Simulation summary

DFT (PBEsol) run on Hf3Sb2S3 (P-62m), (10-10) surface, 6.2 Å film finished: average nearest-neighbor distance = 2.472 Å, z_max − z_min of the slab's atomic positions = 4.447 Å, shortest interatomic contact = 2.262 Å
DFT (PBE) run on In1 Te1, free-standing 2D crystal finished: ionization potential = 5.4 eV
DFT (PBEsol) run on As2 Ga1 In2 Sb1 (Cm) finished: lowest zone-centre optic mode frequency (negative when imaginary) = 42.45 cm^-1
DFT (PBEsol) run on Sb2 Sn1 Te4, Fe substitutional on Sn in a sheet, 1 in 4 finished: electron work function = 4.4 eV
PBE+D3(BJ) run on beta-Si3N4 (P6_3/m) finished: heat of formation = -1.2 eV per atom; vs experiment: formation enthalpy = -828 kJ/mol (powder, 298.15 K, fluorine combustion calorimetry)
DFT-LDA run on FeB-type TiSi (Pnma) finished: average volume per atom = 14 A^3/atom
PET-OMAD-S (machine-learned potential) run on Ba2 Li1 O6 Os1 (Fm-3m) finished: average volume per atom = 13 A^3/atom; vs experiment: volume = 13.31 Å³/atom (diffraction)
PBE0@PBE run on (0 1 0) O5 Ta2 surface (Cmmm), 6.5 Å film finished: calculated minimum direct energy gap = 5.458 eV; vs experiment: bulk O5 Ta2 (Amm2): band gap = 4.0 eV (powder, diffuse reflectance)
RPBE run on Ta1 W1, (100) slab, about 10 Å thick, with Mo for the outermost Ta (remark: doubtful) finished: mean density of states in a window of roughly ±0.2 eV centred on E_F = 1.492 states/eV per atom
DFT (PBEsol) run on Bi5 Si3 (Pm-3m) (remark: doubtful) finished: mean density of states in a window of roughly ±0.4 eV centred on E_F = 0.493 states/eV per atom
PBE+D3(BJ) run on 3R-InSe, free-standing 2D crystal, 3 layers finished: cleavage energy = 0.3 J m-2
PW91 run on (1 1 0) B1 MgS surface, 5.5 Å film (remark: doubtful: it includes the strain energy of another functional's geometry) finished: γ_surf = 1.0 J m-2
DFT (PBE) run on (10-10) B1 Pt2 surface (P6_3/mmc), 10.2 Å film finished: electron work function = 5.3 eV
PET-MAD-S 1.6 (machine-learned potential) run on GeAs (I4mm), (100) surface, 13.1 Å film finished: γ_surf = 0.6 J m-2
RPBE run on (1 1 0) Co4 Rh1 surface (I4/m), 7.9 Å film (remark: doubtful: it includes the strain energy of another functional's geometry) finished: γ_surf = 2.5 J m-2
DFT (PBEsol) run on PtCu2Al2 (C2/m) finished: mean density of states in a window of roughly ±0.2 eV centred on E_F = 0.300 states/eV per atom